Simulation summary

Calculations on beta-Li$_{3}$N (compare: structure) with RPBE yield a V$_{0}$ (RPBE) of 9.03 Å³ per atom and an E$_{form}$ (GGA-RPBE) of -0.251 eV per atom. In experiments on Li3N (P6/mmm), the volume is 11.36 Å³/atom (diffraction) and the formation enthalpy is -165 kJ/mol, or -0.427 eV/atom (298 K, Kubaschewski thermochemical tables).